{"formula": "MgWO4", "sg": "No. 216", "xc": "rev-vdW-DF2", "volume [Å³ per atom]": 26.6, "experiment": "MgWO4 (P2/c): volume 11.00 Å³/atom (diffraction)"}
{"formula": "La3Al", "sg": "Pm-3m", "case": "(211) surface", "xc": "DFT (PBE)", "workfunction [eV]": 2.87}
{"formula": "InOBr (001) surface", "sg": "No. 59", "xc": "band alignment in G0W0 (on r2SCAN's bands)", "IP (G0W0) [eV]": 8.84, "E_vac − E_CBM (G0W0, most stable face) [eV]": 4.64}
{"formula": "LaAuAs2", "sg": "Pnma", "case": "(310) surface", "xc": "r2SCAN+rVV10", "specific surface energy [J/m^2]": 1.00}